Computed values

Crystal, Symmetry, Case, Functional, Remark, Result, experimental value
Co2 Sn1 Ti1, Fm-3m, on the lattice of HfCo2Sn, r²SCAN, -, density of states within about 0.2 eV of the Fermi level 0.223 states/eV per atom; mean Fermi velocity 4.383 10⁵ m/s; spin polarisation near the Fermi level 90.58 %; largest spin moment on one atom 1.344 μB, "unstrained Co2 Sn1 Ti1 (Fm-3m): ordered moment 1.03 μB (for Co, Moment per Co)"
Ba2SnGe, Amm2, -, PBEsol, -, "density of states within about 0.2 eV of the Fermi level 0.387 states/eV per atom; mean Fermi velocity 3.016 10⁵ m/s; shear modulus (Hill average) 17.48 GPa; Young's modulus (Hill average) 44.46 GPa; Drude plasma energy (mean over directions) 1.929 eV; resistivity times mean free path, ρλ (mean over directions) 53.74 10⁻¹⁶ Ω m²", -
Ag1 Ga1 Mn1, P6_3/mmc, on the lattice of MnCuGa, MS-PBEl, -, density of states within about 0.2 eV of the Fermi level 0.485 states/eV per atom; spin polarisation near the Fermi level -34.85 %; largest spin moment on one atom 3.224 μB, -
Mo1 Pd2, Cmcm, -, vdW-DF3-opt1, -, density of states within about 0.2 eV of the Fermi level 0.568 states/eV per atom, -
tantalum diantimonide, I4/mmm, -, optB88-vdW, doubtful: it relaxed to a cell whose proportions differ from the given one's by over 8%, density of states within about 0.2 eV of the Fermi level 0.654 states/eV per atom; mean Fermi velocity 6.011 10⁵ m/s, -
Al1 H2 Li1, Cmcm, -, WC, -, density of states within about 0.2 eV of the Fermi level 0.074 states/eV per atom, -
Mn1 Mo1 V2, F-43m, -, PBEsol+SOC, -, density of states within about 0.2 eV of the Fermi level 0.562 states/eV per atom, -
ordered Sc2In0.5Al0.5, P-6m2, +1.5% shear strain between [0001] and [1-100], PBEsol, -, density of states within about 0.2 eV of the Fermi level 1.364 states/eV per atom; energy relative to the unstrained cell 0.717 meV/atom; shear stress 0.712 GPa, -
La2 Sr1 Zn3, P4/mmm, on the lattice of CaLa2Zn3, HSE06, -, density of states within about 0.2 eV of the Fermi level 0.552 states/eV per atom, -
Al1 Au1 Mn1 Ru1, F-43m, -, WC, -, density of states within about 0.2 eV of the Fermi level 0.550 states/eV per atom; mean Fermi velocity 4.126 10⁵ m/s; spin polarisation near the Fermi level -24.77 %; largest spin moment on one atom 3.486 μB, -
S3 Se1 Sn1 Ti1, Pm, at 8 GPa, rVV10, -, density of states within about 0.2 eV of the Fermi level 0.244 states/eV per atom, -
Mg1 Se4 V2, C2/m, -, SOGGA, -, density of states within about 0.2 eV of the Fermi level 0.470 states/eV per atom, -